Calculated properties

FeNi3 (space group I4/mmm); vdW-DF-cx; mean density of states in a window of roughly ±0.4 eV centred on EF: 1.020 states/eV per atom; DOS spin polarization near EF: -52.96 %; maximum local spin moment: 2.730 μB [expt.: FeNi3 (Pm-3m): ordered moment 2.97 μB (for Fe, neutron diffraction)]
CdAgZn2 (space group Fm-3m); LDA; mean density of states in a window of roughly ±0.4 eV centred on EF: 0.200 states/eV per atom
Ta3Pb (space group Pm-3n); GGA-PBE (remark: doubtful); mean density of states in a window of roughly ±0.4 eV centred on EF: 0.910 states/eV per atom
VCl3, 2D form; GGA-PBEsol (remark: doubtful); mean density of states in a window of roughly ±0.4 eV centred on EF: 0.741 states/eV per atom; DOS spin polarization near EF: 100 %
Ge5C (space group I-4m2), gallium-for-carbon substitution, 1/5 substitution; r²SCAN; mean density of states in a window of roughly ±0.4 eV centred on EF: 0.133 states/eV per atom
NbSSe (space group P3m1), In substituting for Nb (site 1 of 4), 25% In; GGA-PBEsol (remark: doubtful: the average over energy may be far from the value at the Fermi level itself, and can even change the other way); mean density of states in a window of roughly ±0.4 eV centred on EF: 0.667 states/eV per atom
NiCoSi4 (space group P4/mmm), arsenic-for-silicon substitution, doped with 12.5% arsenic and biaxially strained by -1% in the (001) plane; GGA-PBE; mean density of states in a window of roughly ±0.4 eV centred on EF: 0.202 states/eV per atom
ReWO6 (space group Fm-3m), tantalum-for-tungsten substitution, 1/4 substitution; r²SCAN (remark: doubtful); mean density of states in a window of roughly ±0.4 eV centred on EF: 0.138 states/eV per atom
Ba2ZrNbO6 (space group P4/mmm), neutral Li interstitial, 30-atom cell; r²SCAN; mean density of states in a window of roughly ±0.4 eV centred on EF: 0.226 states/eV per atom
TiNiSi2 (space group Pmm2), Zn substituting for Si (site 1 of 2), 1 in 16; GGA-PBEsol; mean density of states in a window of roughly ±0.4 eV centred on EF: 0.525 states/eV per atom
Rh2Ba (space group Fd-3m); GGA-PBEsol; mean density of states in a window of roughly ±0.4 eV centred on EF: 1.493 states/eV per atom
ScTiN2 (space group Pmmn), neutral N vacancy (next to 4 Sc and 2 Ti), 32-atom cell; SCAN; mean density of states in a window of roughly ±0.4 eV centred on EF: 0.306 states/eV per atom
Pd3In2PCl (space group R3m); r²SCAN; mean density of states in a window of roughly ±0.4 eV centred on EF: 0.367 states/eV per atom
Ba (space group Im-3m), La substituting for Ba, 1 in 32; optB88-vdW; mean density of states in a window of roughly ±0.4 eV centred on EF: 1.107 states/eV per atom
AlPt2Mg3 (space group Fd-3m); revTPSS; mean density of states in a window of roughly ±0.4 eV centred on EF: 0.371 states/eV per atom
1T-TaS2 (space group P-3m1); rVV10; mean density of states in a window of roughly ±0.4 eV centred on EF: 0.481 states/eV per atom